DFT results

When monoclinic La₄Ge₂Br₃Cl (Cm, no. 8) is calculated with r2SCAN+D3(BJ) (remark: doubtful), the electron effective mass is 0.39 m0. When monoclinic tantalum carbide (Ta₆C₅) (C2/m, no. 12) is calculated with PET-OMAD-S (machine-learned potential), the Hill shear modulus is 138.1 GPa, the Hill-averaged Young's modulus is 351.5 GPa, the ν_H is 0.272, the longitudinal sound speed in the polycrystalline material is 5.482 km s⁻¹, the aggregate shear-wave velocity V_S is 3.067 km s⁻¹ and the Debye temperature from elastic wave velocities is 446.7 K. When tetragonal SmBi₂O₄Br (P4/mmm, no. 123) is calculated with PBEsol, the average DOS within approximately ±0.2 eV of the Fermi level is 0.761 states/eV per atom, the near-E_F spin polarization is 99.78 % and the highest spin moment of any atom is 4.971 μ_B. We ran r2SCAN+SOC on orthorhombic intermetallic BaCaPd₂Al₄ (Amm2, no. 38) and found that its average DOS within approximately ±0.2 eV of the Fermi level is 0.365 states/eV per atom. We ran PBEsol on TiAg2Au (I4/mmm) and found that its C12 is 125.5 GPa, its C13 is 129.4 GPa, its C33 is 169.5 GPa, its C44 is 79.93 GPa, its highest spin moment of any atom is 0.309 μ_B and its ν_H is 0.353. We ran WC on monoclinic ordered Sc₀.₇₅Al₀.₂₅N (C2/m, no. 12) and found that its theoretical bandgap energy is 0.25 eV. Experimentally, unstrained Na3TeF (Pm-3m) has a = 4.703 Å (powder, X-ray diffraction). When cubic Na₃TeF (Pm3̄m, no. 221) (uniaxial [111] strain of +3.6%) is calculated with r2SCAN, the length of lattice vector a is 4.703 angstrom, the volumetric mass density is 3.446 g/cc, the average nearest-neighbor distance is 2.536 angstrom, the minimum first-shell coordination distance d_min of F is 2.351 angstrom, the longest F bond length in the first coordination shell is 2.351 angstrom and the average Poisson strain is -0.708 %. We ran PBEsol on tetragonal intermetallic PtAu₂Zn (P4mm, no. 99) and found that its min. optical phonon freq. at Γ (imag. as negative) is 59.61 cm^-1, its phonon-limited basal-plane resistivity at 300 K is 4.897 micro-ohm cm, its phonon-induced electrical resistivity in the c direction at 300 K is 4.596 micro-ohm cm, its electron-phonon coupling strength λ is 0.215 and its mean free path of electrons at 300 K is 22.08 nm. When orthorhombic yttrium nickel silicide (YNi₄Si) (Cmmm, no. 65) is calculated with HISS, the average DOS within approximately ±0.2 eV of the Fermi level is 0.390 states/eV per atom. We ran PBEsol on cubic magnesium ruthenium cobalt silicide (MgRuCoSi) (F4̄3m, no. 216) and found that its C44 is 91.16 GPa, its direction-averaged Drude plasma frequency is 5.530 eV, its directionally averaged resistivity–mean free path product is 10.02 10⁻¹⁶ Ω m², its ν_H is 0.290, its longitudinal sound speed in the polycrystalline material is 6.694 km s⁻¹ and its aggregate shear-wave velocity V_S is 3.641 km s⁻¹. When cubic intermetallic OsIr₇ (Fm3̄m, no. 225) is calculated with r2SCAN, the mean atomic volume is 14.2 Å³/atom. We ran LDA on orthorhombic Hf₃TiCN₃ (Pmmm, no. 47) and found that its mean atomic volume is 10.9 Å³/atom. As measured, unstrained CuGaSe2 (chalcopyrite, I-42d) has a band gap of 1.67 eV (direct). When CuGaSe2 (I-42d) (on the lattice of CuInSe2) is calculated with HSE06, the theoretical min. direct gap is 0.975 eV. When In2Ga3AlAs6 (Pmm2) is calculated with PET-MAD-S 1.6 (machine-learned potential), the enthalpy of formation is -0.43 eV atom⁻¹. When monoclinic intermetallic Ta₃W₂Mo (P2/m, no. 10) is calculated with HSE06 (remark: without LO-TO splitting), the ω_max(Γ) is 231 cm^-1. We ran PBEsol on trigonal magnesium cadmium zinc telluride (Mg₂CdZn₃Te₆) (P3m1, no. 156) ((0001) in-plane biaxial strain of +0.8%) and found that its mean atomic volume is 31.0 Å³/atom.